{"formula": "WGe", "sg": "P213, no. 198", "xc": "BEEF-vdW", "volume [Å^3/atom]": 15.7}
{"formula": "SnHgAgCuSe2Te2", "sg": "C2, no. 5", "xc": "r²SCAN", "volume [Å^3/atom]": 29.2}
{"formula": "CrB-type NiB", "lab value": "volume 8.02 Å³/atom (diffraction)", "xc": "r²SCAN", "volume [Å^3/atom]": 7.9}
{"formula": "NbInO4", "sg": "F-43m, no. 216", "lab value": "NbInO4 (P2/c): volume 11.96 Å³/atom (diffraction)", "xc": "WC", "volume [Å^3/atom]": 29.4}
{"formula": "Ge3S5Se", "sg": "Cm, no. 8", "xc": "HSE06+D3(BJ)", "volume [Å^3/atom]": 19.2}
{"formula": "Sc2Y", "sg": "I4/mmm", "xc": "MACE-MPA-0 (machine-learned potential)", "volume [Å^3/atom]": 27.2}
{"formula": "Y2Se3", "sg": "C2/m", "xc": "LDA", "volume [Å^3/atom]": 26.8}
{"formula": "BiSc2LiO6", "sg": "R3, no. 146", "xc": "MACE-MPA-0+D3(BJ) (machine-learned potential)", "volume [Å^3/atom]": 12.3}
{"formula": "Ti5Ta", "sg": "P-62m", "xc": "EAM (force field)", "volume [Å^3/atom]": 17.8}
{"formula": "1T-WS2", "lab value": "WS2 (R3m): volume 17.74 Å³/atom (diffraction)", "xc": "r2SCAN+D3(BJ)", "volume [Å^3/atom]": 17.9}
{"formula": "MgGeSe2", "sg": "P-3m1", "xc": "LDA", "volume [Å^3/atom]": 20.9}
{"formula": "GaZr4SiC2", "sg": "P-6m2, no. 187", "xc": "PBEsol", "volume [Å^3/atom]": 16.2}
{"formula": "RbK2PS4", "sg": "I-42m, no. 121", "xc": "r²SCAN", "volume [Å^3/atom]": 31.3}
{"formula": "hcp Ag", "lab value": "volume 17.81 Å³/atom (diffraction)", "xc": "r²SCAN", "volume [Å^3/atom]": 17.3}
{"formula": "Mg2SiSe4", "sg": "I-42m, no. 121", "xc": "PBEsol+D3", "remark": "doubtful: it relaxed to a cell whose proportions differ from the given one's by over 8%", "volume [Å^3/atom]": 25.5}
{"formula": "NbScO4", "sg": "C2/m, no. 12", "xc": "r2SCAN+D3(BJ)-ATM", "volume [Å^3/atom]": 13.6}
{"formula": "Tl4CdP4S", "sg": "R3m, no. 160", "xc": "r²SCAN", "volume [Å^3/atom]": 27.3}
{"formula": "SnAlCuSe4", "sg": "I-4, no. 82", "case": "-1% biaxial strain in the (001) plane", "xc": "PBEsol", "volume [Å^3/atom]": 24.0}
{"formula": "cubic ReO3", "sg": "Pm-3m", "lab value": "volume 13.02 Å³/atom (diffraction)", "xc": "MACE-MPA-0 (machine-learned potential)", "volume [Å^3/atom]": 13.6}
{"formula": "Li2O", "sg": "Fm-3m, no. 225", "lab value": "volume 8.19 Å³/atom (diffraction)", "xc": "r²SCAN", "volume [Å^3/atom]": 7.9}
{"formula": "ZrSiC2", "sg": "P3m1, no. 156", "case": "at 7.5 GPa", "xc": "PBEsol", "volume [Å^3/atom]": 12.6}
{"formula": "Si5CGe4", "sg": "R3m, no. 160", "case": "-3% uniaxial strain along [0001]", "xc": "HSE06", "volume [Å^3/atom]": 18.7}
{"formula": "CoPS", "sg": "Pmn21", "case": "+2% uniaxial strain along [100]", "xc": "PET-OMat-S (machine-learned potential)", "volume [Å^3/atom]": 13.7}
{"formula": "FeBa2H6", "sg": "Fm-3m, no. 225", "xc": "MS-B86bl", "volume [Å^3/atom]": 13.7}
{"formula": "Mg2Mn3STe4", "sg": "R3m, no. 160", "xc": "HSE06", "remark": "not the ground state", "volume [Å^3/atom]": 31.0}
{"formula": "AgLaSi", "sg": "I41md, no. 109", "xc": "HSE06", "volume [Å^3/atom]": 23.9}
{"formula": "Al3BNP3", "sg": "Cm, no. 8", "case": "at 2 GPa", "xc": "SOGGA", "volume [Å^3/atom]": 15.1}
{"formula": "NbAs2", "sg": "C2/m, no. 12", "case": "+3% biaxial strain in the (100) plane", "lab value": "unstrained NbAs2 (C2/m): volume 18.01 Å³/atom (295 K, diffraction)", "xc": "PBEsol", "volume [Å^3/atom]": 18.5}
{"formula": "In4Ag3CdSr4", "sg": "Pm, no. 6", "xc": "SevenNet-0 (machine-learned potential)", "volume [Å^3/atom]": 28.7}
{"formula": "TiTa2Nb3", "sg": "P4/mmm", "case": "+3% uniaxial strain along [110]", "xc": "r2SCAN+SOC", "volume [Å^3/atom]": 18.0}
{"formula": "Co4Fe3Ge2", "sg": "P-3m1, no. 164", "xc": "r²SCAN", "volume [Å^3/atom]": 11.6}
{"formula": "Pb4Ge2S3Se3", "sg": "C2/m, no. 12", "xc": "PBEsol", "volume [Å^3/atom]": 24.9}